First-principles data

Calculations on HgO2 in Pa-3 with LDA yield a density of states within about 0.4 eV of the Fermi level of 0.297 states/eV per atom.
Calculations on YGa3Al2N6 in P-4m2 with PBEsol yield a lowest optical phonon at the zone centre (negative if imaginary) of 58.09 cm⁻¹, a mean electronic relative permittivity of 6.004 and a long-wavelength refractive index (mean over directions) of 2.450.
With r²SCAN, we obtain for Ag2HgGeSSe3 in Cm (+1% isotropic strain within the (001) plane) a calculated band gap of 0.18 eV.
With r²SCAN, we obtain for SrOF in C2/m a density of 4.324 g/cm³, a mean distance to the nearest neighbour of 2.158 Å, a lattice constant a of 6.798 Å, a lattice constant b of 4.183 Å, a lattice constant c of 6.678 Å and a β of the conventional cell of 97.29 °.
With PET-MAD-S 1.6 (machine-learned potential), we obtain for Ta3W5 in Im-3m a lowest optical phonon at the zone centre (negative if imaginary) of 123.4 cm⁻¹.
With BEEF-vdW, we obtain for NaNiO2 in P21/c a density of states within about 0.4 eV of the Fermi level of 0.286 states/eV per atom, a spin polarisation near the Fermi level of 85.91 % and a largest spin moment on one atom of 0.739 μB. Experimentally, NaNiO2 (monoclinic Jahn-Teller distorted layered structure, C2/m) has an ordered moment of 1 μB (powder, for Ni, neutron diffraction).
With PBEsol, we obtain for BiFeB2O6 in R-3 (same cell size and shape as YFeB2O6) (remark: without LO-TO splitting) a highest zone-center phonon of 1257 cm-1.
Calculations on Ag5Pt in Cmmm with HSE06 yield a volume of 17.1 Å³/atom.